First-principles data

With DFT-HSE06, we obtain for a (010)-oriented surface of orthorhombic ordered Zr0.5Ti0.5O2 (space group #18) (film thickness 10.3 Å) a calculated direct band gap of 4.437 eV. In experiments on bulk Zr0.5Ti0.5O2 (alloy, Pbcn), the band gap is 3.65 eV (diffuse reflectance at room temperature). Calculations on a (10-10)-oriented surface of rhombohedral ordered Sc0.5Ga0.5N (space group #166) (film thickness 3.6 Å) with DFT-PBE yield a calculated direct band gap of 1.119 eV. With DFT-HSE06, we obtain for the (0001) surface of α-quartz GeO2 (space group P3121) (17.1 Å film) a calculated direct band gap of 5.215 eV. Experimentally, bulk GeO2 (hexagonal, quartz type, P3121) has a band gap of 6.6 eV. With PBE0@PBE, we obtain for a (110) thin film of AlN (approximately 9 Å thick) a calculated direct band gap of 2.982 eV. With rSCAN, we obtain for the (11-20) surface of Sc3C2F (space group P-3m1) (8.3 Å film) a calculated direct band gap of 0.611 eV. Calculations on the (001) surface of CsSrBr3 (space group Pnma) (8.1 Å film) with DFT-PBEsol yield a calculated direct band gap of 4.170 eV. With HSE06@PBE, we obtain for orthorhombic SnSeS (space group #74) a calculated direct band gap of 0.973 eV. Calculations on a (10-10)-oriented surface of wurtzite AlP (film thickness 16.7 Å) with DFT-r2SCAN yield a calculated direct band gap of 2.303 eV. As measured, bulk AlP (F-43m) has a smallest direct gap of 3.6 eV (298 K, at zone centre).